Computed values

As measured, unstrained AlP (F-43m) has a zone-centre TO phonon of 54.6 meV (300 K). Within DFT (PBEsol), zinc-blende aluminum phosphide [No. 216] ((111) plane strained biaxially by +2%) (remark: without LO-TO splitting) is found to have a top zone-centre optical mode of 425 1/cm.

O6 Sn1 Sr1 Ti2 [No. 123] was studied in DFT (PBEsol) (remark: without LO-TO splitting), where its top zone-centre optical mode equals 730 1/cm.

sinoite (disilicon dinitride oxide) ((001) plane strained biaxially by -4.5%) was studied in DFT (PBEsol) (remark: without LO-TO splitting), where its top zone-centre optical mode equals 1073 1/cm.

Ge1 Nb3 O8 [No. 123] was studied in MACE-MPA-0 (machine-learned potential) (remark: without LO-TO splitting), where its top zone-centre optical mode equals 585 1/cm.

Within PET-MAD-S 1.6 (machine-learned potential), Al4 C2 Ge1 [No. 160] (remark: without LO-TO splitting) is found to have a top zone-centre optical mode of 831 1/cm.

Within PET-OMat-S+D3(BJ) (machine-learned potential), Li2GeO3 [Cmc21] (-0.5% biaxial strain in the (010) plane) (remark: without LO-TO splitting) is found to have a top zone-centre optical mode of 778 1/cm.

Within PET-MAD-S 1.6 (machine-learned potential), RuSi2 [Fm-3m] (remark: without LO-TO splitting) is found to have a top zone-centre optical mode of 255 1/cm.

Within PET-MAD-S 1.6 (machine-learned potential), Al2 N4 Nb1 W1 [No. 156] (remark: without LO-TO splitting) is found to have a top zone-centre optical mode of 844 1/cm.

Within DFT-LDA, Ge3 Sn1 [No. 115] (remark: without LO-TO splitting) is found to have a top zone-centre optical mode of 263 1/cm.

Within PET-MAD-S 1.6 (machine-learned potential), a sheet of TaSe$_{2}$ (tantalum diselenide) (uniaxial strain of +1% in the sheet plane, transverse to the shortest primitive vector) (remark: without LO-TO splitting) is found to have a top zone-centre optical mode of 262 1/cm.

Within DFT (PBE), fluorite-type cobalt disilicide (under uniaxial strain of -1% in the [111] direction) (remark: without LO-TO splitting) is found to have a top zone-centre optical mode of 340 1/cm.

As measured, Si0.5Ge0.5 (diamond-type random alloy, Fd-3m) has a highest zone-centre phonon of 490 cm⁻¹ (film, 300 K, Raman scattering). zinc-blende SiGe [No. 216] was studied in DFT (PBE) (remark: without LO-TO splitting), where its top zone-centre optical mode equals 403 1/cm.

As measured, GeTe (R3m) has a highest zone-centre phonon of 123 cm⁻¹ (rhombohedral, A1 mode, Raman). Within DFT-LDA, α-germanium telluride [No. 160] (remark: without LO-TO splitting) is found to have a top zone-centre optical mode of 135 1/cm.

WO$_{3}$ (tungsten trioxide) [No. 221] was studied in PET-OMAD-S (machine-learned potential) (remark: without LO-TO splitting), where its top zone-centre optical mode equals 582 1/cm.

Within PET-MAD-S 1.6 (machine-learned potential), C7 Nb6 Ta1 [No. 166] (remark: without LO-TO splitting) is found to have a top zone-centre optical mode of 581 1/cm.

Within PET-MAD-S 1.6 (machine-learned potential), AlGaNAs [Pc] (remark: without LO-TO splitting) is found to have a top zone-centre optical mode of 783 1/cm.

C1 In1 [No. 186] (at the lattice parameters of InN) was studied in DFT-LDA (remark: without LO-TO splitting), where its top zone-centre optical mode equals 613 1/cm.

TiSiO$_{4}$ (titanium orthosilicate) [No. 216] (at 6 GPa) was studied in DFT (PBEsol) (remark: without LO-TO splitting), where its top zone-centre optical mode equals 1146 1/cm.

Within DFT (PBEsol), Ga2 In1 N4 Y1 [No. 119] (remark: without LO-TO splitting) is found to have a top zone-centre optical mode of 642 1/cm.

antifluorite rubidium telluride was studied in DFT (PBE) (remark: without LO-TO splitting), where its top zone-centre optical mode equals 77 1/cm.

Within PET-OMat-S (machine-learned potential), Cu1 I6 K2 Sc1 [No. 225] (remark: without LO-TO splitting) is found to have a top zone-centre optical mode of 181 1/cm.

Within DFT (PBEsol), As1 Ga3 O12 P2 [No. 5] (remark: without LO-TO splitting) is found to have a top zone-centre optical mode of 1155 1/cm.

Hf2 Ni1 [No. 225] was studied in DFT (PBEsol) (remark: without LO-TO splitting), where its top zone-centre optical mode equals 184 1/cm.

Within MACE-MPA-0 (machine-learned potential), Hf1 O6 Sn1 Zn2 [No. 146] (remark: without LO-TO splitting) is found to have a top zone-centre optical mode of 703 1/cm.

Within DFT (PBE), Li3Ag3Sn2 [Pmm2] (remark: without LO-TO splitting) is found to have a top zone-centre optical mode of 339 1/cm.

Within DFT (PBE), Cu1 Ta1 [No. 221] (P4/mmm before relaxation) (remark: without LO-TO splitting) is found to have a top zone-centre optical mode of 147 1/cm.

Br2 N2 Ti1 Zr1 [No. 25] was studied in DFT-LDA (remark: without LO-TO splitting), where its top zone-centre optical mode equals 704 1/cm.

Ag1 Au2 N1 [No. 123] ((001) plane strained biaxially by -1%) was studied in PET-OMat-S (machine-learned potential) (remark: without LO-TO splitting), where its top zone-centre optical mode equals 506 1/cm.

Within PET-OMat-S (machine-learned potential), Al1 Co2 Cu2 In1 [No. 187] (remark: without LO-TO splitting) is found to have a top zone-centre optical mode of 299 1/cm.

Experiment gives CdTe (F-43m) a highest zone-centre phonon of 141 cm⁻¹ (Raman scattering). rock-salt CdTe [Fm-3m] was studied in DFT (PBE) (remark: without LO-TO splitting), where its top zone-centre optical mode equals 67 1/cm.

Within GFN1-xTB (tight binding), Ga8 Ge1 O16 Sn1 [No. 2] (remark: without LO-TO splitting) is found to have a top zone-centre optical mode of 639 1/cm.

Al1 In1 O3 [No. 160] was studied in PBE+D3(BJ) (remark: without LO-TO splitting), where its top zone-centre optical mode equals 644 1/cm.